DFT results

Within HSE06, a neutral S vacancy (site 5 of 5) in Pb5Sn2S5Se2 (Cm) (42-atom cell) is found to have a calculated widest gap near the Fermi level of 0.485 eV and a calculated gap between filled and empty levels of 0.485 eV.
delafossite InCuO2 was studied in AM05, where its volume equals 13.9 Å³/atom. In the lab, it shows a volume of 13.60 Å³/atom (diffraction).
Al2Hg4Cu2TeSe7 (Pm) was studied in HSE06, where its calculated band gap equals 0.81 eV.
A freestanding sheet of GaCrSe3 (P21/m) (1-layer) was studied in HSE06, where its largest spin moment on one atom equals 3.143 μB.
Within r2SCAN, the neutral point defect V_In in In2Cu9Sc (C2/m) (36 atoms per supercell, pure elements as reference) (remark: doubtful) is found to have a formation energy of 1.30 eV.
Within BEEF-vdW, the (110) surface of La3IrAu (Cmcm) (11.9 Å film) is found to have a density of states within about 0.2 eV of the Fermi level of 1.039 states/eV per atom.
Within WC, the point defect Cl_N (site 1 of 5) in MoW3TaN5 (P3m1) (1-in-20 replacement) is found to have a density of states within about 0.4 eV of the Fermi level of 0.452 states/eV per atom.
A (110)-oriented surface of CuAu2Ta (P4/mmm) (4.1 Å thick film) was studied in BLYP, where its work function equals 4.00 eV.
The point defect Au_Ir (next to 4 In and 8 Ir) in ordered Ir3In0.5Al0.5 (P4/mmm) (1-in-24 replacement) was studied in r2SCAN-L, where its density of states within about 0.4 eV of the Fermi level equals 0.951 states/eV per atom.
Within HSE06, the neutral point defect Ca_Pd (site 2 of 3) in InPd4Ca2Sb3 (P-4m2) (30 atoms per supercell, pure elements as reference) (remark: doubtful: it includes the strain energy of another functional's geometry) is found to have a formation energy of 0.67 eV.
Within r2SCAN, the neutral point defect W_Mo in MoWSiGe3 (Amm2) (36 atoms per supercell, pure elements as reference) is found to have a formation energy of 0.63 eV.
HfZr2 (P-62m) was studied in r2SCAN, where its density of states within about 0.4 eV of the Fermi level equals 0.962 states/eV per atom.
The neutral point defect Ge_Ti in TiHfGe (P4/nmm) (24 atoms per supercell, pure elements as reference) was studied in SCAN+rVV10 (remark: doubtful: it includes the strain energy of another functional's geometry), where its formation energy equals 0.20 eV.
Ir5Sc6 (Immm) was studied in HSE06, where its formation energy equals -1.13 eV/atom.
Within PBEsol, the neutral point defect V_Au (next to 6 Au and 6 Pt) in Au5Pt4 (I4/mmm) (periodic cell with 27 atoms) is found to have a density of states within about 0.4 eV of the Fermi level of 0.878 states/eV per atom.
NiRu (P3m1) was studied in r2SCAN+rVV10, where its volume equals 12.1 Å³/atom.
The neutral point defect Ag_Au (5-fold site) in Al4AgAu3La2 (P-4m2) (30 atoms per supercell, pure elements as reference) was studied in r2SCAN+SOC (remark: doubtful: it includes the strain energy of another functional's geometry), where its formation energy equals 1.40 eV.
Within HSE06, SnAl2Co8Mn4Si (C2/m) is found to have a calculated band gap of 0.00 eV.
A (100)-oriented surface of InLa4Te3 (I4/mmm) (16.0 Å thick film) was studied in rMS-RPBEl, where its density of states within about 0.2 eV of the Fermi level equals 0.441 states/eV per atom.
Within r2SCAN, La8P4S3 (C2/m) is found to have a volume of 28.4 Å³/atom.
Within PBEsol, Li3TaO4 (Pmn21) is found to have a density of 4.956 g/cm³, a mean distance to the nearest neighbour of 1.896 Å, a lattice constant a of 6.559 Å, a lattice constant b of 5.652 Å and a mean distance from Ta to its 4 nearest neighbours of 1.864 Å.
Within PET-OMat-S (machine-learned potential), Ni5Pd4Fe4 (I4/m) is found to have a lowest optical phonon at the zone centre (negative if imaginary) of 95.67 cm⁻¹.
The (100) surface of Rb2HgGeSe4 (I-4) (15.5 Å film) was studied in HSE06, where its calculated smallest direct gap equals 2.195 eV.
Within PBEsol, the point defect Mn_Ni in AlCuNiPt (Pmmm) (1-in-8 replacement) is found to have a density of states within about 0.4 eV of the Fermi level of 0.356 states/eV per atom, a spin polarisation near the Fermi level of -17.38 %, a net spin moment of the cell of 3.651 μB and a largest spin moment on one atom of 3.346 μB.